First-principles data

Compound & Space group & Case & Method & Remark & Result & experiment \\
\hline
TaCo2P2 & P-3m1, no. 164 & As-on-P substitution (AsP), sublattice concentration 1/12 & r2SCAN meta-GGA & - & DOS within ~0.4 eV of E_F 0.543 states/eV per atom & - \\
EuAgP & P63/mmc, no. 194 & - & HSE06 hybrid DFT & - & DOS within ~0.4 eV of E_F 0.042 states/eV per atom; DOS spin polarization near E_F 91.26 %; highest spin magnetic moment among all atomic sites 6.957 μB & - \\
Yb3PbO & Pm-3m, no. 221 & - & revTPSS & - & DOS within ~0.4 eV of E_F 0.056 states/eV per atom & - \\
HfMnIr2 & Pmmm, no. 47 & neutral Ir-on-Mn antisite defect (IrMn), supercell size: 32 atoms & r2SCAN+rVV10 & - & DOS within ~0.4 eV of E_F 0.387 states/eV per atom; DOS spin polarization near E_F 3.25 %; M_tot per cell 3.642 μB; highest spin magnetic moment among all atomic sites 3.921 μB & - \\
ScRhGe & P-62m, no. 189 & - & r2SCAN+SOC & - & DOS within ~0.4 eV of E_F 0.399 states/eV per atom & - \\
W2MoAl & Ama2 & Nb substituting for Mo, 1 in 8 & r2SCAN meta-GGA & - & DOS within ~0.4 eV of E_F 0.365 states/eV per atom & - \\
TiV2MoN4 & P3m1, no. 156 & neutral Mo vacancy (Vac_{Mo}), supercell size: 32 atoms & DFT-LDA & - & DOS within ~0.4 eV of E_F 0.499 states/eV per atom & - \\
Ti5Ir3 & P4/mmm, no. 123 & Mo-on-Ti substitution (MoTi) (site 3 of 3), sublattice concentration 1/20 & DFT (PBEsol) & - & DOS within ~0.4 eV of E_F 0.823 states/eV per atom & - \\
TiNiPt2Al2 & Pm, no. 6 & - & r2SCAN+rVV10 & doubtful: the average over energy may be far from the value at the Fermi level itself, and can even change the other way & DOS within ~0.4 eV of E_F 0.646 states/eV per atom & - \\
BaPt3Ni2 & P6/mmm & neutral Pt-on-Ni antisite, 36-atom cell & SOGGA11 & - & DOS within ~0.4 eV of E_F 1.132 states/eV per atom & - \\
Ge3C2 & I-4m2, no. 119 & In-on-Ge substitution (InGe) (site 1 of 4), doped with 16.7% indium & HISS & - & DOS within ~0.4 eV of E_F 0.130 states/eV per atom & - \\
Zr2CuS4 & I41/amd, no. 141 & - & v2-sregTM & - & DOS within ~0.4 eV of E_F 0.392 states/eV per atom & - \\
Hf2IrAl3 & P63/mmc, no. 194 & Pt-on-Ir substitution (PtIr), sublattice concentration 1/6 & HSE06 hybrid DFT & - & DOS within ~0.4 eV of E_F 0.586 states/eV per atom & - \\
LaRh2Cu4 & I4/mmm, no. 139 & neutral La vacancy (VLa), supercell size: 28 atoms & DFT (PBEsol) & - & DOS within ~0.4 eV of E_F 0.780 states/eV per atom & - \\
MoPt6Ni5 & Cmmm, no. 65 & Fe-on-Pt substitution (FePt) (next to 2 Mo, 6 Ni and 4 Pt), sublattice concentration 1/18 & BEEF-vdW & - & DOS within ~0.4 eV of E_F 1.139 states/eV per atom; DOS spin polarization near E_F -28.18 %; M_tot per cell 10.16 μB; highest spin magnetic moment among all atomic sites 2.718 μB & - \\
Sc9Ga3O2 & P-3m1, no. 164 & - & N12 & - & DOS within ~0.4 eV of E_F 0.880 states/eV per atom & - \\
Pd5SnSi & P4/mmm, no. 123 & - & HSE06 hybrid DFT & - & DOS within ~0.4 eV of E_F 0.157 states/eV per atom & - \\
NbRuNiAl & I-4m2, no. 119 & neutral Al vacancy (VAl), supercell size: 32 atoms & DFT (PBEsol) & - & DOS within ~0.4 eV of E_F 0.641 states/eV per atom & - \\
Pd6AuIn8 & R-3, no. 148 & - & DFT (PBEsol) & - & DOS within ~0.4 eV of E_F 0.350 states/eV per atom; Voigt–Reuss–Hill shear modulus 35.97 GPa; VRH-averaged elastic modulus E 97.48 GPa; elastic constant C11 154.2 GPa; elastic constant C12 88.67 GPa; elastic constant C13 80.82 GPa & - \\
ZrPdSb & Pnma, no. 62 & neutral Pd-on-Zr antisite defect (PdZr), supercell size: 24 atoms & r2SCAN meta-GGA & - & DOS within ~0.4 eV of E_F 0.435 states/eV per atom & - \\
ZrVS4 & Pc, no. 7 & Bi-on-S substitution (Bi_{S}) (site 3 of 4), sublattice concentration 1/16 & r2SCAN meta-GGA & - & DOS within ~0.4 eV of E_F 0.273 states/eV per atom; DOS spin polarization near E_F 68.96 %; M_tot per cell 7.011 μB; highest spin magnetic moment among all atomic sites 1.844 μB & - \\
ordered Hf1.5Zr1.5C2N & P-3m1, no. 164 & neutral Hf vacancy (VHf) (next to 6 C), supercell size: 36 atoms & HSE06 hybrid DFT & - & DOS within ~0.4 eV of E_F 0.096 states/eV per atom & - \\
YRh2Sn & P4/mmm, no. 123 & neutral Sn vacancy (VSn), supercell size: 32 atoms & r2SCAN meta-GGA & - & DOS within ~0.4 eV of E_F 0.416 states/eV per atom & - \\
CaInGe & P63/mmc, no. 194 & - & r2SCAN+SOC & - & DOS within ~0.4 eV of E_F 0.191 states/eV per atom & - \\
NbWS2Se2 & Cm, no. 8 & neutral Cu interstitial (Cu_{i}), supercell size: 24 atoms & DFT-LDA & - & DOS within ~0.4 eV of E_F 0.380 states/eV per atom & - \\
C54-titanium disilicide & - & Rh-on-Ti substitution (RhTi), doped with 25% rhodium & SOGGA & - & DOS within ~0.4 eV of E_F 0.393 states/eV per atom & - \\
MoCu & P4/mmm, no. 123 & W-on-Mo substitution (WMo), sublattice concentration 1/16 & DFT (PBEsol) & - & DOS within ~0.4 eV of E_F 0.663 states/eV per atom & - \\
WPdNi2Ge2 & P4mm, no. 99 & neutral Pd-on-Ni antisite defect (PdNi), supercell size: 24 atoms & HSE06 hybrid DFT & - & DOS within ~0.4 eV of E_F 0.472 states/eV per atom & - \\
FeB & I41/amd & - & r2SCAN meta-GGA & - & DOS within ~0.4 eV of E_F 0.491 states/eV per atom; DOS spin polarization near E_F -28.86 %; highest spin magnetic moment among all atomic sites 2.223 μB & FeB (Pnma): ordered moment 1.1 μB (for Fe, 4 K, magnetisation) \\
TaNb2MoGe8 & Pm, no. 6 & neutral Ge vacancy (VGe) (site 8 of 8), supercell size: 24 atoms & HSE06 hybrid DFT & - & DOS within ~0.4 eV of E_F 0.390 states/eV per atom & - \\
Pd2PTe3 & P-3m1 & - & HSE12 & - & DOS within ~0.4 eV of E_F 0.303 states/eV per atom & - \\
TiIrRhGa & I-4m2, no. 119 & Cr-on-Ti substitution (CrTi), sublattice concentration 1/8 & r2SCAN meta-GGA & - & DOS within ~0.4 eV of E_F 0.287 states/eV per atom; DOS spin polarization near E_F 8.59 %; M_tot per cell 2.704 μB; highest spin magnetic moment among all atomic sites 2.877 μB & - \\